First-principles data

DFT (PBEsol) run on ZnHfO₃ (R3c, No. 161) finished: electron effective mass m* = 0.39 m_e
HSE06+D3(BJ) run on NbSn₃SSe₇ (P3m1, No. 156) finished: DOS within ~0.4 eV of EF = 0.150 states/eV per atom
r2SCAN meta-GGA run on Sn6S2PoTe3 (C2/m), +0.75% uniaxial strain along [010] finished: V/N = 30 Å³ per atom
DFT (PBEsol) run on rutile zinc difluoride finished: V/N = 12 Å³ per atom; vs measured: volume 11.56 Å³/atom (diffraction)
optPBE-vdW run on B20 cobalt monogermanide finished: V/N = 13 Å³ per atom
rev-vdW-DF2 run on scandium(III) selenide (Sc₂Se₃) (Pnma, No. 62) (remark: without LO-TO splitting) finished: top zone-centre optical mode = 269 cm^-1
rev-vdW-DF2 run on PbSe (Cmcm) finished: formation energy = -0.5 eV per atom; vs measured: PbSe (cubic, Fm-3m): formation enthalpy -103 kJ/mol
vdW-DF2 run on PdCuAuIn (Pmmm) finished: formation energy = -0.2 eV per atom
r2SCAN meta-GGA run on TaW₂B₄ (Immm, No. 71), +3.38% shear strain between [100] and [010] finished: theoretical band gap = 0.0 eV
rev-vdW-DF2 run on zinc thioaluminate (ZnAl₂S₄) (P-3m1, No. 164) finished: formation energy = -1.0 eV per atom
N12 run on Ru₄Ga (I4/m, No. 87) finished: DOS within ~0.2 eV of EF = 1.260 states/eV per atom
r2SCAN meta-GGA run on LaCu₆As₂ (P4/mmm, No. 123) finished: formation energy = -0.4 eV per atom
r2SCAN+D3(BJ) run on aurous cyanide (AuCN) (R3m, No. 160) finished: direction-averaged hole mass mh (harmonic mean) = 1.370 m_e, single-crystal elastic constant C11 = 20.41 GPa, single-crystal elastic constant C12 = 7.46 GPa, single-crystal elastic constant C13 = 9.00 GPa, single-crystal elastic constant C33 = 701.4 GPa
mBEEF run on polar orthorhombic zirconium oxide, +1.5% shear strain between [010] and [100] (remark: doubtful) finished: electron effective mass m* = 1.37 m_e
DFT (PBEsol) run on Co₅PdAl₆ (Cmmm, No. 65), +1% uniaxial strain along [010] finished: V/N = 12 Å³ per atom
HSE06 hybrid DFT run on Ti₅Al₁₁ (P4mm, No. 99), +3.6% uniaxial strain along [110] finished: DOS within ~0.4 eV of EF = 0.317 states/eV per atom